Simulation summary

Compound	Symmetry	Case	Theory	Pourbaix decomposition energy at pH 7 and 0 V [eV per atom]	Fraction of non-O, non-H atoms dissolved or released as gas at pH 7 and 0 V [%]	Pilling–Bedworth ratio for the O-containing solids formed at pH 7 and 0 V
WK12O6	R-3	pH: 7	a Pourbaix diagram (r²SCAN, with tabulated energies of ions and oxides)	1.43	100	0.0
BiIn2K2Sb	P4/nmm	pH: 7	a Pourbaix diagram (r²SCAN+rVV10, with tabulated energies of ions and oxides)	0.81	33	0.6